orthorhombic Cd₂SSe (Pmn2₁) was studied in HSE06@PBE, where its calculated VBM–CBM gap equals 1.8 eV.

Within HSE06@PBE, a film with its surfaces parallel to the (110) planes of indium(III) arsenide (about 9 Å thick, with N for the outermost As) (remark: doubtful: the gap is so narrow that the bands may be crossed or inverted) is found to have a calculated VBM–CBM gap of 0.1 eV.

monoclinic SnGeSi₁₀ (Cm) was studied in PBE0@PBE, where its calculated VBM–CBM gap equals 1.7 eV.

Within HSE06 hybrid DFT, rhombohedral SbAs₃ (R3m) is found to have a calculated VBM–CBM gap of 0.0 eV.

Within LAK, a 2D form of β-gallium(II) selenide (2 layers) is found to have a calculated VBM–CBM gap of 2.2 eV. When GaSe (P63/mmc) is measured, the optical gap is 3.3 eV (nanostructure, 1 layer, cathodoluminescence).

Within WC, a film with its surfaces parallel to the (101̄0) planes of palladium (about 9 Å thick, with Rh for the outermost Pd) is found to have a calculated VBM–CBM gap of 0.0 eV.

Within DFT (PBE), the (001) surface of NaLuO2 (I41/amd) (10.1 Å film) is found to have a calculated VBM–CBM gap of 2.9 eV.

Within HSE06 hybrid DFT, orthorhombic titanium orthosilicate (Imm2) is found to have a calculated VBM–CBM gap of 5.7 eV.

Within HSE06@PBE, monoclinic HfSi₂N₄ (Pm) is found to have a calculated VBM–CBM gap of 3.5 eV.

Within HSE06@PBE, rhombohedral GaAl₃O₆ (R3) is found to have a calculated VBM–CBM gap of 6.7 eV. When GaAl3O6 (alloy, R-3c) is measured, the band gap is 7.88 eV (film, XPS energy-loss onset).

Within DFT (PBE), the (100) surface plane of orthorhombic silver tetrathiophosphate (Pmn2₁) (7.5 Å film) is found to have a calculated VBM–CBM gap of 2.0 eV. In the lab, bulk Ag3PS4 (Pmn21) shows an optical gap of 2.43 eV (at room temperature, by diffuse reflectance).

Al3GaH12 (R-3m) was studied in HSE06@PBE, where its calculated VBM–CBM gap equals 3.1 eV.

Within HSE06 hybrid DFT, the (001) surface plane of orthorhombic titania (Pnma) (18.0 Å film) is found to have a calculated VBM–CBM gap of 4.2 eV. In experiments on bulk TiO2 (anatase, I41/amd), the band gap is 3.2 eV (bulk value).

The (100) surface plane of orthorhombic MnTiSi₂ (Pmn2₁) (7.5 Å film) was studied in DFT (PBEsol), where its calculated VBM–CBM gap equals 0.0 eV.

Within DFT (PBE), the (010) surface of InGaAlAs3 (Imm2) (8.2 Å film) is found to have a calculated VBM–CBM gap of 1.0 eV.

monoclinic RbBS₃ (P2₁/c) was studied in DFT-LDA, where its calculated VBM–CBM gap equals 2.1 eV.

Within DFT (PBE), the (010) surface of HfTiO4 (Pc) (14.7 Å film) is found to have a calculated VBM–CBM gap of 2.7 eV. Experimentally, HfTiO4 (orthorhombic, Pbcn) has an optical gap of 3.42 eV (film, annealed, indirect allowed transition, XPS Hf:Ti 0.38:0.62, optical absorption).

tetragonal PbSn₃Cs₄I₁₂ (I4/m) was studied in HSE06+D3(BJ), where its calculated VBM–CBM gap equals 1.4 eV.

Within HSE06@PBE, the (010) surface plane of orthorhombic Al₂GaN₃ (Imm2) (14.1 Å film) is found to have a calculated VBM–CBM gap of 3.6 eV. Measurements on Al2GaN3 (alloy, P63mc) find a band gap of 4.87 eV (film, optical transmittance and reflectance).

cubic InAgKCsCl₆ (F4̄3m) was studied in DFT (PBE), where its calculated VBM–CBM gap equals 0.9 eV.

Within DFT (PBE), the (001) surface plane of rock-salt thallium(I) bromide (13.5 Å film) is found to have a calculated VBM–CBM gap of 2.7 eV. Experimentally, bulk TlBr (CsCl type, Pm-3m) has a band gap of 2.7 eV (approximate).

A film with its surfaces parallel to the (112̄0) planes of thallium bismuth telluride (about 11 Å thick, with Lu for the outermost Bi) was studied in HSEsol, where its calculated VBM–CBM gap equals 0.8 eV.

Within HSE06 hybrid DFT, the (010) surface plane of orthorhombic cesium lead tribromide (4.5 Å film) is found to have a calculated VBM–CBM gap of 4.7 eV.

The (100) surface of Cd2ZnS3 (I-4m2) (8.1 Å film) was studied in r2SCAN+D3(BJ), where its calculated VBM–CBM gap equals 2.2 eV.